Calculated properties

r2SCAN run on TaNbO5 (space group Cm), -1.5% biaxial strain in the (001) plane finished: mean atomic volume = 17.2 Å^3/atom
PBE run on Ba3Cd2As4 (space group No. 12), uniaxial strain ε = -1.2% along [010] finished: mean atomic volume = 30.6 Å^3/atom; vs observed: unstrained Ba3Cd2As4 (C2/m): volume 29.56 Å³/atom (296 K, diffraction)
PBEsol run on GeSiCSn (space group No. 25), under 4 GPa finished: mean atomic volume = 17.1 Å^3/atom
PBE run on Ru6GeSi2 (space group No. 189) finished: mean atomic volume = 14.0 Å^3/atom
LDA run on SrPbTiSnO6 (space group No. 25) finished: mean atomic volume = 12.5 Å^3/atom
PBEsol run on PbAl2HfO6 (space group No. 155) finished: mean atomic volume = 10.4 Å^3/atom
r2SCAN run on TaSi3C2Ge2 (space group No. 156) finished: mean atomic volume = 15.1 Å^3/atom
PET-OMat-S (machine-learned potential) run on TiAuAg2 (space group No. 123) finished: mean atomic volume = 17.7 Å^3/atom
PBE+D3(BJ) run on AlBP2 (space group No. 164) finished: mean atomic volume = 15.0 Å^3/atom
PET-MAD-S 1.6 (machine-learned potential) run on In2Ga2P2SbAs (space group No. 6), ordered, space group Pm, 62% unlike pairs finished: mean atomic volume = 25.6 Å^3/atom
PBEsol run on Ge2STe (space group No. 123) finished: mean atomic volume = 22.7 Å^3/atom
PBE run on Sr3Ti2SnO9 (space group No. 123), uniaxial strain ε = -1.2% along [100] finished: mean atomic volume = 12.7 Å^3/atom
SevenNet-l3i5 (machine-learned potential) run on TiV2NbO8 (space group Pmmm) finished: mean atomic volume = 11.1 Å^3/atom
LDA run on WMo7 (space group No. 10), biaxially strained by -2.4% in the (100) plane finished: mean atomic volume = 14.9 Å^3/atom
PBEsol run on SiSn (space group No. 156) finished: mean atomic volume = 27.9 Å^3/atom
PBE run on Ti (space group No. 229) finished: mean atomic volume = 17.2 Å^3/atom; vs observed: volume 17.68 Å³/atom (298 K, diffraction)